With r²SCAN+rVV10, we obtain for RbSbO3 in #201 a net magnetic moment of 0.00 μB per atom.
Calculations on TbGeSe3 in #14 with r²SCAN+D4 yield a formation energy of -1.21 eV per atom.
Calculations on V3Ba6SbO16 in #160 with DFT (r2SCAN) yield a density of 5.31 g/cm³, an energy above competing phases of 22 meV/atom and a cohesive energy of 5.79 eV/atom.
With r²SCANh, we obtain for CdMgSr2As2Se in #160 a computed least direct gap of 1.89 eV, a computed band gap with spin-orbit coupling of 1.79 eV, a density of 4.77 g/cm³ and an energy above competing phases of -3 meV/atom.
Calculations on In2Ba2Si3O10S in #29 with an estimate of Ce³⁺'s light (r²SCAN+U ΔSCF and a learned potential's force constants, scaled to measurement) yield an estimated energy of Ce³⁺'s 5d-4f emission of 3.58 eV.
With r²SCAN+rVV10, we obtain for Nb3NiF18 in #150 a density of 4.05 g/cm³, an energy above competing phases of 27 meV/atom and a cohesive energy of 4.96 eV/atom.
With derived from HSE06, and from the study of self-trapping (r²SCAN, with the carrier's self-interaction removed), with any spin-orbit correction, we obtain for Ti4Rb5O6F9 in #164 a computed band gap, with any spin-orbit shift, less the depth of the self-trapped electron's level of 2.47 eV.
With DFT (r2SCAN), we obtain for ScLu4Gd3H8O8 in #81 a density of 7.99 g/cm³, an energy above competing phases of 22 meV/atom and a cohesive energy of 5.54 eV/atom.